DFT results

According to DFT (PBEsol), ferroelectric lithium metatantalate (space group R3c) has a V/N of 10.5 Å³/atom. Experimentally, it has a volume of 10.57 Å³/atom (293 K, diffraction).